orthorhombic BaIr2B2 [Fddd] was studied in DFT (PBEsol), where its theoretical energy gap equals 0.0 eV. Within DFT (PBEsol), Be2Si2PSb3 [C2] is found to have a S-wave velocity of the polycrystalline material of 3.240 km/s and a Debye temperature (elastic) of 381.3 K. tetragonal Fe2CoGe [P4/mmm] (-1% isotropic strain within the (100) plane) was studied in DFT (r2SCAN), where its net magnetization equals 1.8 μB per atom. As measured, unstrained Fe2CoGe (F-43m) has a saturation moment per atom of 1.25 μB (polycrystal, 5 K, SQUID magnetometry at 5 T). Within RPA@r2SCAN, monoclinic NaC2N2Br [C2/m] (remark: doubtful: it includes the strain energy of another functional's geometry) is found to have a formation energy from the elements of 0.1 eV/atom. Within DFT-LDA, TlHSnF6 [P1] is found to have a theoretical smallest direct gap of 4.069 eV. Within DFT (r2SCAN), InGaAsBi [P3m1] is found to have a formation energy from the elements of -0.2 eV/atom. Within DFT (r2SCAN), beta-Ga2Se3 [Cc] (+4.5% biaxial strain in the (010) plane, other dimensions held) is found to have a minimum optical phonon frequency ω_min at the Γ point (imaginary modes negative) of 53.24 cm-1, a ⟨ε∞⟩ of 6.735 and a zero-frequency electronic refractive index (directional average) of 2.595. Experiment gives unstrained Ga2Se3 (F-43m) a refractive index of 2.7 (Wemple-DiDomenico fit to the index from reflectance below the gap). Experiment gives unstrained Ga2Se3 (phase not stated) an electronic permittivity of 8.9. Within PET-OMAD-S (machine-learned potential), scheelite strontium tungstate is found to have a Hill shear modulus of 30.20 GPa, a Young's modulus (Voigt–Reuss–Hill average) of 79.14 GPa, a c11 of 116.5 GPa, a c12 of 64.19 GPa, a c13 of 42.61 GPa and a c33 of 100.7 GPa. rhombohedral zinc hexafluorostannate [R-3] (under biaxial strain of +3% in the (0001) plane, other dimensions fixed) was studied in DFT (r2SCAN), where its average nearest-neighbour interatomic distance equals 1.983 Å, its shortest Zn nearest-neighbour distance equals 2.025 Å and its longest center-to-vertex distance in the Zn coordination polyhedron equals 2.025 Å. monoclinic ordered Zn0.5Hg0.5Se [Cm] (+2% axial strain in the [001] direction) was studied in DFT (r2SCAN), where its theoretical smallest direct gap equals 0.342 eV. hexagonal Y2CS [P63/mmc] was studied in hybrid DFT (HSE06), where its atomic volume equals 19 Å^3/atom. MgHfGa2 [P4/mmm] was studied in SOGGA, where its atomic volume equals 17 Å^3/atom.